Calculated properties

SevenNet-0 (machine-learned potential) run on Hf1 Li2 O6 W1 in #146, uniaxially strained by +2.4% along [0001] finished: strain energy = 3.229 meV per atom, uniaxial stress (tension positive) = 3.939 GPa
vdW-DF-C09 run on F3 Fe1 K1 in #140 finished: density of states within about 0.2 eV of the Fermi energy = 0.810 states/eV per atom, spin polarisation of the electronic states near the Fermi level = -100 %, largest single-site spin moment (m_max) = 3.645 Bohr magnetons [experiment: F3 Fe1 K1 (perovskite, Pm-3m): ordered moment = 4.4 μB (for Fe, neutron diffraction)]
DFT-r2SCAN run on Co2 Hf1 Mo1 Si2 in #26 finished: calculated Eg = 0.00 eV
PET-OMat-S+D3(BJ) (machine-learned potential) run on chalcopyrite CdSiAs2, ε_biax = +4.5% in the (001) plane, all other strains zero finished: frequency of the lowest Γ-point optical mode (negative values denote imaginary frequencies) = 46.52 cm⁻¹
DFT-PBE run on LiIn2 in P-3m1 finished: V/N = 23.1 Å³/atom
rVV10 run on Re1 Te4 V1 in #187, pressure: 0.5 GPa finished: density of states within about 0.2 eV of the Fermi energy = 0.677 states/eV per atom, spin polarisation of the electronic states near the Fermi level = -25.31 %, largest single-site spin moment (m_max) = 0.782 Bohr magnetons
DFT-r2SCAN run on Al1 N4 Sc3 in #215, uniaxially strained by -0.75% along [110] finished: calculated Eg = 2.90 eV
DFT-PBEsol run on CrSi2 in P6422, +2.4% uniaxial strain along [0001] finished: directionally averaged hole effective mass (harmonic mean) = 1.109 m₀, strain energy = 7.572 meV per atom, uniaxial stress (tension positive) = 8.494 GPa [experiment: unstrained CrSi2 (C40, P6222): hole mass = 5 m_e (density-of-states, approximate)]
rigid-ion Morse (force field) run on Mg1 O6 Zn5 in #156, uniaxially strained by -1% along [1-100] finished: strain energy = 0.370 meV per atom, uniaxial stress (tension positive) = -1.000 GPa
DFT-PBEsol run on Al1 As3 In2 in #9, biaxial ε∥ = +1%, (010) plane (remark: doubtful: the gap is so narrow that the bands may be inverted) finished: directionally averaged hole effective mass (harmonic mean) = 0.049 m₀
DFT-PBEsol run on Al1 Ga1 O3 in #161 finished: calculated Eg = 3.74 eV [experiment: Al1 Ga1 O3 (alloy, R-3c): band gap = 6.45 eV (film, XPS energy-loss onset)]
PET-OMAD-S (machine-learned potential) run on orthorhombic WP2, uniaxially strained by +2.4% along [100] finished: V/N = 14.7 Å³/atom [experiment: unstrained WP2 (Cmc21): volume = 14.64 Å³/atom (diffraction)]